formula	symmetry	system	functional	mean atomic volume [A^3/atom]	observed
NbSnS2Se2	P-3m1	+2.4% biaxial strain in the (0001) plane	r2SCAN+D3(BJ)	23	-
copper mercury lead sulfide Cu2HgPbS4	I-42m	-	SevenNet-0 (machine-learned potential)	23	-
MgZn2O3	P3m1	-	LDA	11	-
LiIn2SbTe2	I-4m2	-0.75% biaxial strain in the (110) plane	r2SCAN	34	-
matlockite-type BaFI	P4/nmm	-	LDA	27	volume 28.74 Å³/atom (diffraction)
Ti2S3Te	P3m1	-	rVV10	22	-
Ca2N2F	C2/c	-	PBEsol	15	-
elemental tantalum (Ta)	Im-3m	-1.2% uniaxial strain along [111]	r2SCAN+SOC	18	unstrained Ta (Im-3m): volume 18.01 Å³/atom (diffraction)